Calculated properties

bismuth telluroiodide (P3m1), 2D slab, 3-layer-thick film by PBE+D4 (remark: doubtful) -> electron affinity 3.83 eV
InGaS<sub>2</sub> (R3m), 2D slab, 1-layer by PBE+D3 (remark: doubtful) -> electron affinity 4.30 eV
disilicon dinitride oxide, thin (010)-oriented layer, thickness ≈ 8 Å by GGA-PBE -> electron affinity 3.50 eV
α-tin selenide, 2D slab, 1-layer by HSEsol -> electron affinity 3.34 eV; vs measured: SnSe (orthorhombic (GeS-type, Pnma)): electron affinity 4.03 eV ((100) face, photoemission plus optical absorption)
tetragonal silicon disulfide, (110) surface, 7.6 Å thick layer by TPSS -> electron affinity 4.34 eV
germanium diselenide (I-42d), (110) surface, 10.7 Å thick layer by LDA -> electron affinity 4.96 eV
GaAlSb<sub>2</sub> (R3m), (11-20) surface, 4.4 Å thick layer by RPBE -> electron affinity 3.69 eV
GaAlO<sub>3</sub> (R3m), 2D slab, 1-layer by PBE+D3(BJ) (remark: doubtful) -> electron affinity 4.40 eV
Cu2ClI (Pmc21), (010) surface, 14.0 Å film by GGA-PBE -> electron affinity 4.01 eV
GeSiO<sub>4</sub> (P2<sub>1</sub>2<sub>1</sub>2), (010) surface, 4.7 Å thick layer by GGA-PBEsol -> electron affinity 4.01 eV
germanium monosulfide, 2D slab by r²SCAN -> electron affinity 3.04 eV
Sb2S3 (C2/m), sheet, 1 layer by PBE+D3(BJ) -> electron affinity 4.71 eV
GaAlP<sub>2</sub> (P3m1), (11-20) surface, 7.6 Å thick layer by HSE06@PBE -> electron affinity 3.61 eV
wurtzite cadmium oxide, (10-10) surface, 9.3 Å thick layer by LDA -> electron affinity 5.63 eV
GaAl4Sb5 (R3m), (11-20) surface, 4.4 Å film by GGA-PBE -> electron affinity 3.70 eV
β-PtI2 (P21/c), (001) surface, 10.2 Å film by GGA-PBEsol -> electron affinity 5.18 eV